First-principles data

LiAlS2 (space group R-3m) was studied in TPSSh, where its theoretical min. direct gap equals 3.977 eV.

Within LDA, CaBe2P2 (space group P-3m1) is found to have a theoretical min. direct gap of 1.270 eV.

BaSeI (space group No. 71) (keeping the BaTeI lattice) was studied in GW (G0W0 from HSE06), where its theoretical min. direct gap equals 4.198 eV.

SrSbAsO6 (space group No. 149) (keeping the BaSbAsO6 lattice) was studied in DD-PBE0, where its theoretical min. direct gap equals 6.157 eV.

Within HSE12s, BaSr3Ti4O12 (space group P4/mmm) is found to have a theoretical min. direct gap of 3.816 eV. Measurements on Ba0.25Sr0.75TiO3 (alloy, Pm-3m) find a band gap of 3.4 eV (film, UV-vis spectrophotometry).

CsInBr3 (space group No. 44) was studied in r2SCANh, where its theoretical min. direct gap equals 3.697 eV.

Within GGA-PBEsol, Ag2CdGeTe2Se2 (space group No. 5) ((100) in-plane biaxial strain of -0.75%) (remark: doubtful: the gap is so narrow that the bands may be crossed or inverted) is found to have a theoretical min. direct gap of 0.060 eV.

CaWSe4 (space group No. 88) was studied in LDA, where its theoretical min. direct gap equals 0.464 eV.